r2SCAN+rVV10 run on RuCuAl2 (Cmmm) finished: density of states within about 0.2 eV of the Fermi energy = 0.354 states/eV per atom
optB88-vdW run on NiPtW2 (Pmm2, #25) finished: density of states within about 0.2 eV of the Fermi energy = 0.717 states/eV per atom, Fermi velocity averaged over the Fermi surface = 3.674 10⁵ m/s
HISS run on CaCuIn2 (Cmcm, #63), under 1 GPa finished: density of states within about 0.2 eV of the Fermi energy = 0.243 states/eV per atom
r²SCAN run on CY3 (R-3c, #167) finished: density of states within about 0.2 eV of the Fermi energy = 1.374 states/eV per atom
r²SCAN run on AlMoZn2 (P4/mmm, #123), shear strain of +1.5% between the [100] and [001] directions finished: density of states within about 0.2 eV of the Fermi energy = 0.551 states/eV per atom, Fermi velocity averaged over the Fermi surface = 3.787 10⁵ m/s, E_strain = 1.109 meV/atom, shear stress σ_s = 1.645 GPa
GGA-PBEsol run on AlB2-type Si2Y, shear strain of +3.6% between the [0001] and [1-100] directions finished: density of states within about 0.2 eV of the Fermi energy = 0.574 states/eV per atom, Fermi velocity averaged over the Fermi surface = 6.979 10⁵ m/s, E_strain = 3.653 meV/atom, shear stress σ_s = 1.841 GPa
AM05 run on MnNbRu2 (P4/mmm, #123) finished: density of states within about 0.2 eV of the Fermi energy = 0.546 states/eV per atom, Fermi velocity averaged over the Fermi surface = 3.795 10⁵ m/s, spin polarization near E_F = 46.47 %, highest spin magnetic moment among all atomic sites = 3.254 Bohr magnetons
r²SCAN run on B4NbTa2Zr (Pmm2, #25) finished: density of states within about 0.2 eV of the Fermi energy = 0.226 states/eV per atom
r2SCAN+D4 run on Ag2Tl (Cm, #8), in the Ag2Al lattice finished: density of states within about 0.2 eV of the Fermi energy = 0.251 states/eV per atom
DFT-LDA run on NbSe2 (R-3m, #166) finished: density of states within about 0.2 eV of the Fermi energy = 0.565 states/eV per atom, Fermi velocity averaged over the Fermi surface = 4.905 10⁵ m/s
r²SCAN run on DyPtSi3 (I4mm, #107) finished: density of states within about 0.2 eV of the Fermi energy = 0.630 states/eV per atom, spin polarization near E_F = -55.36 %, highest spin magnetic moment among all atomic sites = 4.535 Bohr magnetons
BEEF-vdW run on GaSiTi4 (I422, #97) finished: density of states within about 0.2 eV of the Fermi energy = 0.871 states/eV per atom
r²SCAN run on Pb2CdSnTe4 (P4mm), -1.6% biaxial strain in the (110) plane finished: density of states within about 0.2 eV of the Fermi energy = 0.070 states/eV per atom, E_strain = 6.451 meV/atom, average in-plane normal stress (+ tensile, − compressive) = -2.079 GPa
r2SCAN+rVV10 run on As2SiZn (R3m, #160) finished: density of states within about 0.2 eV of the Fermi energy = 0.105 states/eV per atom
HSE run on D03 Fe3Ga (Fm-3m), at 6 GPa finished: density of states within about 0.2 eV of the Fermi energy = 0.454 states/eV per atom, spin polarization near E_F = -51.87 %, highest spin magnetic moment among all atomic sites = 3.125 Bohr magnetons; vs measured: Fe3Ga (Fm-3m) at ambient pressure: ordered moment = 1.7 μB (for Fe)
r2SCAN+D3(BJ)+SOC run on MoN2Nb (Pmc2_1, #26) finished: density of states within about 0.2 eV of the Fermi energy = 0.394 states/eV per atom